Calculated properties

r2SCAN predicts that Li<sub>2</sub>HfWO<sub>6</sub> (lithium hafnium tungsten oxide) (space group R3) has an average volume per atom of 10.6 A^3/atom.

r2SCAN+D4 gives bismuth sulfoiodide (BiSI) (space group Pmmn) an average volume per atom of 36.1 A^3/atom. As measured, BiSI (Pnma) has a volume of 29.62 Å³/atom (diffraction).